Computed values

Compound & Space group & Functional & Result & lab value \\
\hline
MgSc3O & Pmmm & PBEsol & volume per atom 18.1 Å³/atom & - \\
HfNbMo6 & P4/mmm & PET-OMat-S (machine-learned potential) & C44 65.80 GPa; Poisson's ratio (Voigt–Reuss–Hill average) 0.337; longitudinal wave velocity of the polycrystalline aggregate 5.507 km/s; aggregate shear-wave velocity VS 2.732 km/s; θD^el 358.1 K & - \\
Co4Hf3V & Im-3m & HSE06 & theoretical bandgap 0.00 eV & - \\
β-Ga2O3 & C2/m & LDA & theoretical bandgap 2.27 eV & band gap = 4.85 eV (beta, monoclinic) \\